Simulation summary

Calculations on Sn$_2$TiO$_4$ in P4$_2$/mbc with HSE06 yield a calculated minimum direct band gap of 2.020 eV. Experimentally, Sn2TiO4 (P42/mbc) has a band gap of 1.5 eV (powder, surface photovoltage spectroscopy).
With HSE06+D3(BJ), we obtain for C$_4$H$_4$TlI$_3$N$_2$ in P$\bar{1}$ a calculated minimum direct band gap of 2.969 eV and a hole effective mass (harmonic mean over directions) of 2.459 mₑ.
With evGW0@r²SCAN, we obtain for Bi$_2$SiN$_2$O$_2$ in P$\bar{3}$m1 a calculated minimum direct band gap of 2.116 eV and a median optical transition energy E$_{med}$ of 5.736 eV.
Calculations on chalcopyrite CdGeAs2 in I-42d (-3.6% biaxial strain in the (100) plane) with B3LYP yield a calculated minimum direct band gap of 0.728 eV. Measurements on unstrained CdGeAs2 (I-42d) find a band gap of 0.57 eV.
Calculations on MoPt2Se5Te in Cm (-0.75% uniaxial strain along [010]) with optPBE-vdW yield a calculated minimum direct band gap of 0.160 eV.
Calculations on Fe$_4$Sb$_4$Se$_3$S in P1 with HSE06 yield a calculated minimum direct band gap of 1.504 eV.
Calculations on Mg$_2$Hg$_3$Te$_5$ in I$\bar{4}$m2 with HSE06 yield a calculated minimum direct band gap of 1.045 eV and a median optical transition energy E$_{med}$ of 4.189 eV.
With vdW-DF-C09, we obtain for InGa$_6$As$_7$ in R3m (remark: doubtful: the gap is so narrow that the bands may be crossed or inverted) a calculated minimum direct band gap of 0.041 eV.
With HSE06, we obtain for sodium metaaluminate in P6$_3$/mmc a calculated minimum direct band gap of 3.231 eV and a hole effective mass (harmonic mean over directions) of 1.118 mₑ.
With PBEsol+D3, we obtain for CsNa$_2$As in Fm$\bar{3}$m a calculated minimum direct band gap of 0.634 eV.
With DD-RSH-CAM, we obtain for MgZrN$_2$ in P3m1 a calculated minimum direct band gap of 4.527 eV.
With GW (G₀W₀@HSE06), we obtain for HfAl$_2$F$_8$ in C2/m (under biaxial strain of -2% in the (010) plane) a calculated minimum direct band gap of 6.707 eV.
Calculations on Cs$_2$TeCl$_4$Br$_2$ in I4/mmm with HSE06 yield a calculated minimum direct band gap of 3.372 eV and a hole effective mass (harmonic mean over directions) of 1.538 mₑ.
Calculations on BaSr2Mg3O6 in C2 with HSE12s yield a calculated minimum direct band gap of 5.053 eV and a hole effective mass (harmonic mean over directions) of 2.807 mₑ.
Calculations on ScBiIn2O6 in P-6m2 (on the lattice of YBiIn2O6) with HSE06 yield a calculated minimum direct band gap of 3.280 eV.
With WC, we obtain for thallium antimony telluride in R3m (remark: doubtful: the gap is so narrow that the bands may be crossed or inverted) a calculated minimum direct band gap of 0.140 eV.
Calculations on Lu2Si2Se7 in C2/m with r2SCAN yield a calculated minimum direct band gap of 1.491 eV.
Calculations on LiH3O2 in C2/m (-1.5% biaxial strain in the (001) plane) with rev-vdW-DF2 yield a calculated minimum direct band gap of 5.031 eV.
With evGW0@r²SCAN, we obtain for SnGe$_{11}$Si$_2$ in R3m (external pressure of 6 GPa) (remark: doubtful) a calculated minimum direct band gap of 0.811 eV.
With HSE06, we obtain for CsGaTe$_2$ in Ama2 (applied [100]–[001] shear of +2.25%) a calculated minimum direct band gap of 2.340 eV, a hole effective mass (harmonic mean over directions) of 0.828 mₑ, a total energy per atom referenced to zero strain of -0.010 meV/atom and a shear stress σ$_s$ of -0.004 GPa.
With HSE06, we obtain for GaAl$_3$SbAs$_3$ in P3m1 (under biaxial strain of +1.2% in the (0001) plane) a calculated minimum direct band gap of 0.622 eV, a total energy per atom referenced to zero strain of 3.317 meV/atom and an average in-plane stress (σ$_{xx}$ + σ$_{yy}$)/2 (tensile > 0) of 1.807 GPa.
Calculations on In$_2$GaAlSe$_4$ in I$\bar{4}$ with HSE06 yield a calculated minimum direct band gap of 2.322 eV.
Calculations on chalcopyrite LiGaTe2 in I-42d with GLLB-SC yield a calculated minimum direct band gap of 2.934 eV. Measurements on it find a band gap of 2.31 eV (chalcopyrite).
Calculations on CuNCO in R$\bar{3}$ with HSE06+D3(BJ) yield a calculated minimum direct band gap of 4.233 eV.